Calculated properties

crystal & symmetry & observed & functional & average volume per atom [A^3/atom] \\
\hline
intermetallic CoRu$_7$ & P$\bar{6}$m2, hexagonal & - & DFT (r2SCAN) & 13.2 \\
LaMgSiPS$_6$ & R3, rhombohedral & - & DFT (r2SCAN) & 24.6 \\
Li3NiFeSc3O8 & C222 & - & r2SCAN+U & 9.9 \\
double perovskite Ba$_2$DyTaO$_6$ & I4/m, tetragonal & - & DFT (r2SCAN) & 15.1 \\
MgNi$_2$O$_3$(O$_2$) & Cmcm, orthorhombic & - & DFT (r2SCAN) & 12.8 \\
intermetallic Pd$_3$Au$_3$Hg$_2$Cd$_5$ & C2/m, monoclinic & - & DFT (r2SCAN) & 18.5 \\
SrSnN$_2$ (strontium tin nitride) & R$\bar{3}$m, rhombohedral & - & r2SCAN+rVV10 & 14.3 \\
CoTa$_2$F$_{12}$·2H$_2$O & P$\bar{1}$, triclinic & - & r2SCAN+rVV10 & 12.2 \\
intermetallic YTc$_2$ & Fd$\bar{3}$m, cubic & YTc2 (P63/mmc): volume 18.43 Å³/atom (diffraction) & DFT (r2SCAN) & 18.4 \\
V2SiO4 & Pnma & - & DFT (r2SCAN) & 10.9 \\
ordered Ca$_3$La$_7$Sn$_{3.5}$Ge$_{0.5}$O$_{21}$ & R3, rhombohedral & - & hybrid DFT (HSE06) & 14.5 \\
Hf$_4$ZrC$_4$ (hafnium zirconium carbide) & I4/m, tetragonal & - & DFT (r2SCAN) & 14.0 \\
SrZnSi & P63/mmc & - & DFT (r2SCAN) & 23.8 \\
Ba$_5$Ru$_2$O$_9$I$_2$ & R$\bar{3}$m, rhombohedral & - & r2SCAN+rVV10 & 21.6 \\
Cs2Sc4S5 & P-3m1 & - & r2SCAN+rVV10 & 24.2 \\
LaPt$_2$Si (lanthanum platinum silicide) & I4$_1$/amd, tetragonal & - & DFT (r2SCAN) & 20.0 \\
ordered Hf$_{0.8}$Ti$_{0.2}$N & R$\bar{3}$m, rhombohedral & - & DFT (r2SCAN) & 11.2 \\
barium platinate & P6$_3$/mmc & - & DFT (r2SCAN) & 14.1 \\
CsRuIrGeAs & Imm2, orthorhombic & - & DFT (r2SCAN) & 24.9 \\
WReAl$_2$Ge$_2$ (tungsten rhenium aluminum germanide) & P4mm, tetragonal & - & DFT (LDA) & 14.2 \\
β-iron(II) molybdate & C2/m & - & r2SCAN+U+rVV10 & 13.6 \\
CrZr2VN4 & Imma & - & DFT (r2SCAN) & 10.6 \\
YBi$_{22}$CuAl$_8$O$_{48}$ & Pm, monoclinic & - & r2SCANh & 14.8 \\
LuVO$_4$ (lutetium vanadium oxide) & Cmcm, orthorhombic & LuVO4 (I41/amd): volume 12.80 Å³/atom (298 K, diffraction) & DFT (r2SCAN) & 14.3 \\
Al$_5$Mo$_7$N$_{14}$ (aluminum molybdenum nitride) & Cmcm, orthorhombic & - & DFT (PBEsol) & 9.5 \\
intermetallic Mg$_2$NiIr$_2$Ga & Cmcm, orthorhombic & - & DFT (r2SCAN) & 15.1 \\
BaPbS$_4$ (barium lead sulfide) & I4, tetragonal & - & r2SCANh & 26.0 \\
Ca4Ni3V(P2O7)4 & P1 & - & r2SCAN+U & 11.4 \\
Li$_3$VO$_4$ (lithium vanadium oxide) & I$\bar{4}$2m, tetragonal & Li3VO4 (Pmn21): volume 10.65 Å³/atom (diffraction) & DFT (r2SCAN) & 10.5 \\
TaSiAs & P4/nmm, tetragonal & volume 16.03 Å³/atom (diffraction) & DFT (r2SCAN) & 16.1 \\
LiGeO$_2$F & C2/m, monoclinic & - & r2SCAN+rVV10 & 9.9 \\
intermetallic Cs$_3$Ni$_3$In$_5$ & R$\bar{3}$m, rhombohedral & - & r2SCAN+rVV10 & 39.0 \\